Simulation summary

## gamma-calcium sulfate [P6₂22]
GGA-PBE results
cell volume per atom: 15 Å3/atom
expt.: volume 14.72 Å³/atom (diffraction)

## CsZnScS3 [Cmcm], start: HSE06
G0W0@HSE06 results
min. E_g^dir (G0W0, HSE06 start): 4.14 eV
minimum direct gap minus fundamental gap (G0W0 on HSE06): 0.06 eV

## Bi₃O₄I [P4/mmm]
DD-r2SCANH with spin-orbit coupling results
computed bandgap: 2.1 eV

## Rb₃Nb₂AsSe₁₁ [Cc]
r2SCAN+rVV10 results
ΔE_f: -0.9 eV/atom

## Sr₂Pt [Pca2₁]
GGA-PBE results
magnetic moment: 0.0 μB per atom

## YRhIn [Pnma]
r2SCAN meta-GGA results
bulk modulus B_0: 106 GPa

## BaH2 [P63/mmc], start: HSE06
G0W0@HSE06 results
min. E_g^dir (G0W0, HSE06 start): 4.87 eV
minimum direct gap minus fundamental gap (G0W0 on HSE06): 1.09 eV

## Cu2MgSiTe4 [I-42m]
DD-r2SCANH with spin-orbit coupling results
computed bandgap: 1.6 eV

## monochlorosilane [Cmc2₁]
r2SCAN+D4 results
cell volume per atom: 16 Å3/atom

## Nb2SiTe4 [P21/c]
GGA-PBE results
magnetic moment: 0.0 μB per atom

## Sr₂TaO₃(BO₃) [P2₁]
r2SCAN meta-GGA results
magnetic moment: 0.0 μB per atom

## ordered Cs₀.₅K₀.₅SnI₃ [Cm]
r2SCAN+rVV10 results
computed bandgap: 0.8 eV

## AuTaO₄ [C2/c]
r2SCAN meta-GGA results
bulk modulus B_0: 67 GPa

## YPd2Si2 [I4/mmm]
r2SCAN meta-GGA results
magnetic moment: 0.0 μB per atom

## CsPd₂P₂ [C2/m]
r2SCAN+rVV10 results
cell volume per atom: 24 Å3/atom

## Tl₂HfF₆ [C2/c]
DD-r2SCANH with spin-orbit coupling results
computed bandgap: 5.8 eV

## TlAgLu₂Se₄ [R3̄m]
r2SCAN+rVV10 results
ΔE_f: -1.4 eV/atom

## LaPdBi [F-43m]
r2SCAN meta-GGA results
r2SCAN electronic dielectric constant: 19.01

## CsMnHfAsS2 [Cmcm], transition: Néel
r2SCAN linear response, Monte Carlo results
Néel temperature from linear-response theory: 375 K

## Na₂LaBiS₄ [I4̄m2]
rev-vdW-DF2 results
calculated density: 4.49 g/cm3

## K₄Mn₃F₁₁ [P4mm]
r2SCAN+U results
ΔE_f: -3.0 eV/atom

## CuScSnSe₃ [Cmcm]
r2SCAN meta-GGA results
cell volume per atom: 22 Å3/atom

## LuAuS₂ [R3̄m]
HSE06 hybrid DFT results
computed bandgap: 2.7 eV

## LiSbO3 [R-3]
r2SCAN meta-GGA results
magnetic moment: 0.0 μB per atom